Calculated properties

When Bi2Se3 [C2/c] is calculated with r2SCAN+rVV10, the mass density is 7.10 g/cm^3, the E_hull (compound itself excluded from the hull) is 68 meV atom⁻¹ and the cohesive energy per atom is 3.01 eV/atom. When Bi2Se3 (R-3m) is measured, the density is 7500 kg/m³ and the cohesive energy is 2.62 eV per atom (heats of formation).
When Sm3Ga5SiO14 [P3] (element: Sm) is calculated with r2SCAN, harmonic, the min ω_opt(Γ) (r2SCAN, < 0 if imaginary) is 83 1/cm, the highest Γ-point phonon frequency without LO-TO splitting (r2SCAN) is 963 1/cm, the r2SCAN frequency of the softest cell-doubling mode (imaginary shown as negative) is 29 1/cm, the wavenumber of the largest imaginary mode at the r²SCAN level (written as negative, 0 if absent) is 0 1/cm, the highest phonon frequency calculated with r2SCAN is 996 1/cm and the ⟨ωph⟩ (r2SCAN) is 376 1/cm.
When TiTaSe4 [P2/m] is calculated with r2SCAN+D4, the ρ × λ (worst-case axis) is 208.3 10⁻¹⁶ Ω m² and the average in-plane plasma frequency is 4.11 eV.
When fluorite-type CuAl2 [Fm-3m] (compare: mixture) is calculated with LDA against the same mixture, the formation energy with respect to competing phases (LDA) is -57 meV atom⁻¹.
When Li2Hg3 [P4/mbm] (wavelength: 300, thickness: 10) is calculated with PBEsol, from the optical spectrum, the Drude plasma energy ħω_p is 6.27 eV.
We ran r2SCAN+rVV10 on RbHgSeBr [C2221] and found that its volume per atom is 31.6 Å^3/atom.
We ran HSE06 on LaBiOSe2 [P4/nmm] and found that its calculated bandgap energy is 1.05 eV.
We ran HSE06 on chalcopyrite CuBS2 and found that its calculated bandgap energy is 2.76 eV. As measured, CuBS2 (I-42d) has a band gap of 3.61 eV (powder, UV-Vis diffuse reflectance).